DFT results

Experiment gives BaZnTe2O7 (Ama2) a = 5.55, b = 15.316, c = 7.31 Å (296 K, diffraction, on the paper's own axes). Calculations on BaZnTe2O7 in Ama2 with DFT-HSE06 yield a lattice constant a of 5.550 Å, a lattice constant b of 15.52 Å, a lattice constant c of 7.311 Å, a density of 6.010 g/cm³, a mean distance to the nearest neighbour of 1.987 Å and a shortest distance from Ba to its first shell of neighbours of 2.814 Å.
With GFN1-xTB (tight binding), we obtain for rock-salt PbSe ([111] axis strained uniaxially by -3.6%) an energy relative to the unstrained cell of 5.394 meV/atom and a uniaxial stress, positive in tension of -1.784 GPa.
Calculations on Ta3WV4Ge4 in I4mm with MACE-MPA-0 (machine-learned potential) yield an energy of formation of -0.27 eV per atom.
With DFT-HSE06, we obtain for HfNbSi2C4 in P3m1 (-0.75% biaxial strain in the (0001) plane) a density of states within about 0.2 eV of the Fermi level of 0.340 states/eV per atom, an energy relative to the unstrained cell of 1.633 meV/atom and a mean in-plane stress, positive in tension of -2.810 GPa.
With DFT-PBEsol, we obtain for VMo3Cu4Al4 in I4mm an energy of formation of -0.18 eV per atom.
Calculations on Lu4Se5S in Pm with DFT-r2SCAN (remark: without LO-TO splitting) yield a top optical phonon of 288 cm⁻¹.
Calculations on CuAuSb4 in Fdd2 with MS-B86bl yield a density of states within about 0.4 eV of the Fermi level of 0.419 states/eV per atom and an energy of mixing from CuSb2 and AuSb2 in the Pnnm structure of -1.235 meV/atom.
Calculations on ordered Mo0.5W0.5S3 in P4/n with DFT-HSE06 yield a lowest optical phonon at the zone centre (negative if imaginary) of 11.20 cm⁻¹.